Compound & Space group & System & Method & Result & lab value \\
\hline
trigonal AuCdSn$_{2}$ & No. 164 & under biaxial strain of +3% in the (10-10) plane & DFT-PBEsol & c-axis lattice parameter 5.777 Å; ρ 9.030 g/cc; ⟨d$_{NN}$⟩ 2.837 Å; d$_{min}$(Sn–first shell) 2.820 Å; longest center-to-vertex distance in the Sn coordination polyhedron 3.112 Å; relative change in the (10-10) interplanar spacing -3.199 % & - \\
cubic InGa$_{3}$N$_{4}$ & No. 221 & - & DFT-PBE & volume 11 Å³/atom & - \\
orthorhombic BaCaSn$_{2}$O$_{6}$ & No. 38 & - & MACE-MPA-0 (machine-learned potential) & E$_{f}$ -2.3 eV per atom & - \\
cubic C & No. 227 & - & GW (G₀W₀@PBE) & computed min. direct gap 7.368 eV & smallest direct gap = 7.06 eV (extrapolated to 0 K, by spectroscopic ellipsometry, on type IIa diamond, or 7.14 eV by another analysis of the spectra) \\